Experimentally, NiF2 (P42/mnm) has a volume of 11.11 Å³/atom (diffraction).
Task: estimate the GGA-PBEsol result for rutile-type nickelous fluoride.
Answer: average volume per atom 10.9 Å^3/atom

In experiments on VO2 (P21/c), the volume is 9.79 Å³/atom (diffraction).
Q: What does PET-OMat-S (machine-learned potential) give for vanadium(IV) oxide (I41/amd)?
A: The average volume per atom is 11.4 Å^3/atom.

Task: estimate the GGA-PBE result for SrPbO2 (R-3m) (at p = 4 GPa).
Answer: average volume per atom 17.2 Å^3/atom

Experimentally, unstrained CdHgO2 (C2/m) has a volume of 15.04 Å³/atom (diffraction).
Task: estimate the GGA-PBE result for CdHgO2 (P4/mmm) (+1.5% axial strain in the [100] direction).
Answer: average volume per atom 14.3 Å^3/atom

When ZnO (P63mc) is measured, the volume is 11.90 Å³/atom (298 K, diffraction).
Task: estimate the r²SCAN+D3(BJ)-ATM+SOC result for ZnO (F-43m).
Answer: average volume per atom 11.7 Å^3/atom

Q: What does r²SCAN+rVV10 give for ZnGeO2 (P4mm) (at p = 1 GPa)?
A: The average volume per atom is 13.8 Å^3/atom.

Q: What does EAM (force field) give for Co3Ni4Cu (P3m1)?
A: The average volume per atom is 11.1 Å^3/atom.

Task: estimate the GGA-PBE result for Ga4Sb3P (P-43m).
Answer: average volume per atom 27.4 Å^3/atom